DFT results

Task: estimate the r²SCAN result for SnV₃C₂Ge₂ (space group Pmm2) (remark: doubtful; without LO-TO splitting).
Answer: highest phonon wavenumber at q = 0 (without LO–TO splitting) 658 cm^-1

In experiments on unstrained BaBiO3 (monoclinic distorted perovskite, C2/m), the highest zone-centre phonon is 570 cm⁻¹ (Raman scattering).
Task: estimate the PET-OMat-S (machine-learned potential) result for rhombohedral BaBiO₃ (uniaxially strained by +1.6% along [0001]) (remark: without LO-TO splitting).
Answer: highest phonon wavenumber at q = 0 (without LO–TO splitting) 456 cm^-1